PET-OMat-S (machine-learned potential) predicts that YNi [P63/mmc] has a formation enthalpy of -0.36 eV per atom.
rev-vdW-DF2 gives Sn3Ti2S5Se5 [Cm, no. 8] a formation enthalpy of -0.74 eV per atom.
DFT-LDA predicts that SnIn4Au2 [I4mm, no. 107] (remark: doubtful: it includes the strain energy of another functional's geometry) has a formation enthalpy of -0.06 eV per atom.
r2SCAN meta-GGA gives Ti2CuTe4 [C2/m, no. 12] a formation enthalpy of -0.63 eV per atom.
rSCAN gives Sn2GeC [I-42d, no. 122] (remark: doubtful: it includes the strain energy of another functional's geometry) a formation enthalpy of 0.50 eV per atom.
r²SCAN+rVV10 gives ordered Mo0.75W0.25S3 [Cm, no. 8] a formation enthalpy of -0.39 eV per atom.
r²SCAN-L gives Ti6CoS2 [P-62m] (remark: doubtful: it includes the strain energy of another functional's geometry) a formation enthalpy of -0.81 eV per atom.
MS1 predicts that LaSiO [R-3m, no. 166] has a formation enthalpy of -2.21 eV per atom.
rVV10 gives Hg2GeTe4 [I-42m, no. 121] (remark: doubtful: it includes the strain energy of another functional's geometry) a formation enthalpy of 0.01 eV per atom.
r²SCAN-L predicts that Rh2VMg [Fm-3m, no. 225] has a formation enthalpy of -0.45 eV per atom.
HSE06 hybrid DFT predicts that GaSc2YN4 [P1, no. 1] (P1 configuration, 50% heteroatomic pairs) has a formation enthalpy of -1.47 eV per atom.
DFT (PBEsol) predicts that Ir3MnSc2 [P-3m1, no. 164] has a formation enthalpy of -0.67 eV per atom.
DFT-LDA predicts that TiTa2O6 [Cm, no. 8] (remark: doubtful: it includes the strain energy of another functional's geometry) has a formation enthalpy of -3.33 eV per atom.
r²SCAN+D3(BJ) gives PtHfTe4 [P1, no. 1] a formation enthalpy of -0.62 eV per atom.
DFT-LDA predicts that GaAuGeSe4 [I-4, no. 82] has a formation enthalpy of -0.28 eV per atom.
vdW-DF2 predicts that RuAg [Pm-3m, no. 221] has a formation enthalpy of 0.83 eV per atom.
DFT (PBEsol) gives Ga6Sr [P4/mmm, no. 123] a formation enthalpy of -0.28 eV per atom.
r²SCAN+D3(BJ) gives WMoNb2S8 [Pmm2, no. 25] a formation enthalpy of -1.15 eV per atom.
In the lab, SiSe2 (Ibam) shows a formation enthalpy of -180 kJ/mol (298 K, thermochemical tables). HSE06+D3(BJ) predicts that SiSe2 [P-3m1, no. 164] (remark: doubtful: it includes the strain energy of another functional's geometry) has a formation enthalpy of -0.43 eV per atom.
HSE06 hybrid DFT predicts that Zr5Ni2Pt [P-4m2] (remark: doubtful: it includes the strain energy of another functional's geometry) has a formation enthalpy of -0.31 eV per atom.
GAM predicts that Ag2Mn3Rh [Pm, no. 6] (remark: doubtful: it includes the strain energy of another functional's geometry) has a formation enthalpy of 0.06 eV per atom.
r2SCAN meta-GGA predicts that FeNiPt2 [P-1] has a formation enthalpy of -0.24 eV per atom.
DFT-LDA predicts that YNiMn [Pmma] (remark: doubtful: it includes the strain energy of another functional's geometry) has a formation enthalpy of -0.08 eV per atom.
DFT (PBEsol) predicts that Au7PtZr [Imm2, no. 44] has a formation enthalpy of -0.22 eV per atom.